WMoS4 (Pm), -1% biaxial strain in the (001) plane
functional: r2SCAN meta-GGA
computed minimum direct band gap: 1.695 eV
expt.: unstrained Mo0.5W0.5S2 (alloy, 2H, P63/mmc): smallest direct gap = 1.94 eV (80 K, reflectance spectroscopy)

calcite-type AlBO3 (R-3c), +3% biaxial strain in the (0001) plane, other dimensions held
functional: HSE06@PBE
computed minimum direct band gap: 7.612 eV